First-principles data

Formula & Symmetry & System & Method & Remark & Result & lab value \\
\hline
MoReSe$_{4}$ & - & atomically thin sheet, uniaxially strained in-plane by +1.6%, normal to a shortest lattice vector & DFT-LDA & - & density of states within about 0.2 eV of the Fermi level 0.493 states/eV per atom & - \\
Bi2Te2Se & - & sheet, +0.8% biaxial strain in its plane & r2SCAN+D3(BJ) & - & energy relative to the unstrained cell 0.772 meV/atom; mean in-plane stress, positive in tension 0.649 N/m & - \\
BaHF & #216 & - & DFT-LDA & without LO-TO splitting & highest zone-center phonon frequency 781 cm⁻¹ & - \\
BiVO$_{4}$ & #65 & - & DFT (PBEsol) & without LO-TO splitting & highest zone-center phonon frequency 694 cm⁻¹ & BiVO4 (C2/c): highest zone-centre phonon 831 cm⁻¹ (295 K, Raman scattering) \\